DFT results

## In$_{15}$ScCa$_{8}$O$_{32}$ [#166]
r2SCANh results
V/N: 14 Å^3/atom

## α-arsenic telluride [#12]
r2SCAN+rVV10 results
V/N: 29 Å^3/atom
experiment: volume 28.35 Å³/atom (300 K, diffraction)

## In$_{5}$Hf$_{2}$ [#127]
r2SCAN+rVV10 results
V/N: 23 Å^3/atom

## AlRu$_{4}$Ge$_{3}$ [#146]
DFT (r2SCAN) results
V/N: 14 Å^3/atom

## Ti$_{32}$C$_{24}$ON$_{8}$ [#8], non-spin-polarized
DFT (r2SCAN) results
V/N: 10 Å^3/atom

## Zr$_{8}$O$_{3}$N$_{2}$ [#166]
DFT (r2SCAN) results
V/N: 15 Å^3/atom

## Pb$_{2}$Pd$_{5}$ [#123]
DFT (r2SCAN) results
V/N: 18 Å^3/atom

## Sn$_{7}$HfBa$_{24}$O$_{40}$ [#119]
hybrid DFT (HSE06) results
V/N: 19 Å^3/atom

## NbTa$_{15}$Zn$_{32}$O$_{72}$ [#143]
DFT (r2SCAN) results
V/N: 11 Å^3/atom

## Sn$_{3}$HfO$_{8}$ [#3]
DFT (r2SCAN) results
V/N: 12 Å^3/atom

## TiAl$_{24}$Y$_{7}$O$_{48}$ [#5]
DFT (r2SCAN) results
V/N: 11 Å^3/atom

## YCuAs2 [P4/nmm]
DFT (r2SCAN) results
V/N: 19 Å^3/atom
experiment: volume 18.67 Å³/atom (293 K, diffraction)

## Hf$_{2}$Y$_{2}$Sr$_{2}$O$_{9}$ [#165]
hybrid DFT (HSE06) results
V/N: 14 Å^3/atom

## beta-hafnium tetrafluoride
DFT (r2SCAN) results
V/N: 12 Å^3/atom
experiment: volume 11.89 Å³/atom (diffraction)

## HfIr7N16 [P1]
DFT (r2SCAN) results
V/N: 9 Å^3/atom

## AgMoO$_{6}$As [#19]
DFT (r2SCAN) results
V/N: 14 Å^3/atom

## Bi$_{5}$InLa$_{8}$ [#82]
DFT (r2SCAN) results
V/N: 35 Å^3/atom

## Nb$_{4}$Ca$_{5}$O$_{15}$ [#165]
DFT (r2SCAN) results
V/N: 12 Å^3/atom

## MgZnNiTi3O9 [P3]
r2SCAN+U results
V/N: 10 Å^3/atom

## Dy2Se2S [Immm]
r2SCAN+rVV10 results
V/N: 27 Å^3/atom

## La2CoMn6Rh7O24 [R-3]
hybrid DFT (HSE06) results
V/N: 10 Å^3/atom

## RuV$_{3}$Zr$_{2}$ [#194]
DFT (r2SCAN) results
V/N: 16 Å^3/atom

## HgPd$_{5}$As [#123]
DFT (r2SCAN) results
V/N: 16 Å^3/atom

## Sb$_{3}$AsTe$_{3}$ [#166]
r2SCAN+rVV10 results
V/N: 31 Å^3/atom